{"formula": "CsVMo2O8", "sg": "P-3m1", "xc": "PET-OMat-S (machine-learned potential)", "V/N [Å³/atom]": 20.1, "measured": "volume = 18.45 Å³/atom (diffraction)"}
{"formula": "Cu3TeS3Cl", "sg": "R3m", "case": "-2.4% biaxial strain in the (10-10) plane", "xc": "PBE", "electron effective mass [m₀]": 0.36}
{"formula": "MoSiC2", "sg": "P-4m2", "case": "+1% biaxial strain in the (001) plane", "xc": "PET-OMat-S (machine-learned potential)", "V/N [Å³/atom]": 11.8}
{"formula": "GaLaSrO4", "sg": "I4mm", "case": "-0.5% (100) biaxial strain", "xc": "PBEsol", "remark": "without LO-TO splitting", "highest Γ-point phonon frequency [1/cm]": 666, "measured": "unstrained GaLaSrO4 (alloy, I4/mmm): highest zone-centre phonon = 663.2 cm⁻¹ (300 K, infrared reflectance fit)"}
{"formula": "ReMoS3Se", "sg": "Pm", "xc": "r2SCAN", "calculated band gap [eV]": 0.00}
{"formula": "TlGeBrI2", "sg": "Cm", "xc": "PBEsol", "hole eff. mass (directional harmonic avg.) [m₀]": 0.222}
{"formula": "rhombohedral perovskite CsGeCl3", "case": "+1.5% (0001) biaxial strain", "xc": "PBE", "remark": "without LO-TO splitting", "highest Γ-point phonon frequency [1/cm]": 230, "measured": "unstrained CsGeCl3 (R3m): highest zone-centre phonon = 237 cm⁻¹ (powder, unpolarised Raman)"}
{"formula": "ordered Sc0.5In0.5N", "sg": "R-3m", "case": "+1.6% (0001) biaxial strain", "xc": "PW91", "V/N [Å³/atom]": 12.7}
{"formula": "ZrGeSi4N8", "sg": "Pm", "case": "uniaxially strained by +3% along [001]", "xc": "HSE06@PBE", "calculated min. direct gap [eV]": 3.856}
{"formula": "Lu2MgO4", "sg": "I4/mmm", "xc": "SCAN", "remark": "doubtful", "electron effective mass [m₀]": 0.36}
{"formula": "FeInLi2O4", "sg": "I-4m2", "xc": "SevenNet-0 (machine-learned potential)", "bulk modulus B0 [GPa]": 101}
{"formula": "PdP2", "sg": "C2/c", "case": "+1% biaxial strain in the (001) plane", "xc": "LDA", "remark": "doubtful", "calculated min. direct gap [eV]": 0.704}
{"formula": "BiSc", "sg": "Fm-3m", "case": "keeping the ScSb lattice", "xc": "PET-OMAD-S (machine-learned potential)", "longitudinal wave velocity of the polycrystalline aggregate [km s⁻¹]": 3.974, "polycrystalline shear wave velocity [km s⁻¹]": 2.160, "Debye temperature from elastic constants [K]": 247.3}
{"formula": "SrCdSnH2", "sg": "P3m1", "xc": "HSEsol", "remark": "doubtful: the step to a band edge, which was taken from another method's bands, may not hold here", "calculated band gap [eV]": 0.00}
{"formula": "In2CuAuO4", "sg": "C2/m", "xc": "MACE-MPA-0+D3(BJ) (machine-learned potential)", "heat of formation [eV atom⁻¹]": -1.19}
{"formula": "Ge2Bi2Te5", "sg": "Cm", "case": "-2% uniaxial strain along [010]", "xc": "HSE06@PBE", "calculated min. direct gap [eV]": 0.653}
{"formula": "rock-salt MgS", "sg": "Fm-3m", "xc": "PBE", "V/N [Å³/atom]": 17.9, "measured": "volume = 17.61 Å³/atom (diffraction)"}
{"formula": "anatase TiO2", "sg": "I4_1/amd", "case": "-1.6% (100) biaxial strain", "xc": "GFN1-xTB (tight binding)", "energy relative to the unstrained structure [meV atom⁻¹]": 2.160, "direction-averaged in-plane stress σip (positive for tension) [GPa]": -2.311}
{"formula": "TaPF", "sg": "P3m1", "case": "+2% [1-100] uniaxial strain, lateral dimensions fixed", "xc": "PBE+D3(BJ)", "electronic DOS in a window of about ±0.2 eV centered on the Fermi energy [states/eV per atom]": 0.671, "average Fermi velocity [10⁵ m/s]": 3.628, "energy relative to the unstrained structure [meV atom⁻¹]": 3.046, "uniaxial normal stress (compression negative) [GPa]": 3.071}
{"formula": "Nb2Zr3C5", "sg": "I4/mmm", "case": "under 20 GPa", "xc": "PET-MAD-S 1.6 (machine-learned potential)", "V/N [Å³/atom]": 11.4}
{"formula": "Ti2NbHfO8", "sg": "Cmm2", "case": "uniaxially strained by +1% along [100]", "xc": "MACE-MPA-0 (machine-learned potential)", "V/N [Å³/atom]": 11.8}
{"formula": "WNbTe4", "sg": "P-6m2", "xc": "r2SCAN", "electronic DOS in a window of about ±0.2 eV centered on the Fermi energy [states/eV per atom]": 0.522}
{"formula": "NbLaN2Br2", "sg": "Pmm2", "xc": "rVV10", "calculated band gap [eV]": 0.70}
{"formula": "TiAl2SrO6", "sg": "R32", "xc": "SevenNet-0 (machine-learned potential)", "remark": "without LO-TO splitting", "highest Γ-point phonon frequency [1/cm]": 827}